Crystal  Symmetry  System  Functional  Remark  Result  experiment
hexagonal NaO  P6₃/mmc, hexagonal  at 1.5 GPa  DFT-PBEsol  without LO-TO splitting  top zone-centre optical mode 789 cm-1  NaO (P-62m) at ambient pressure: highest zone-centre phonon = 793 cm⁻¹ (powder, Raman spectroscopy)
tetragonal Ca₃BN₃  P4/mmm, tetragonal  -  DFT (LDA)  without LO-TO splitting  top zone-centre optical mode 1713 cm-1  -
Ti2Zn2C  R-3m  -  PBEsol+DMFT  -  largest long-lived d-shell local moment in the paramagnetic state 0.078 μB; max. d-shell μ_inst 1.590 μB; m*/m_band 1.088  -
tetragonal In₃Ru  P4₂/mnm, tetragonal  -2.4% biaxial strain in the (110) plane  DFT (r2SCAN)  -  average volume per atom 22 Å³/atom  -
rhombohedral B₄PNSb₂  R3m, rhombohedral  -  hybrid DFT (HSE06)  -  calculated energy gap 0.0 eV  -
AlB2-type NbB₂  P6/mmm, hexagonal  -  DFT (r2SCAN)  -  minimum optical phonon frequency ω_min at the Γ point (imaginary modes negative) 425.2 cm-1  -
Cr3Si  Pm-3n  -2.4% biaxial strain in the (110) plane  DFT (r2SCAN)  -  calculated energy gap 0.0 eV  unstrained Cr3Si (A15, Pm-3n): band gap = 0 eV (metallic, no gap)
tetragonal RuPd₂Sc₃  P4/mmm, tetragonal  -  DFT (r2SCAN)  -  density ρ 7.185 g/cm3; mean nearest-neighbour distance 2.791 Å; lattice parameter a 3.260 Å; c-axis lattice parameter 9.762 Å; mean distance between the ruthenium site and the 8 closest atoms 2.766 Å  -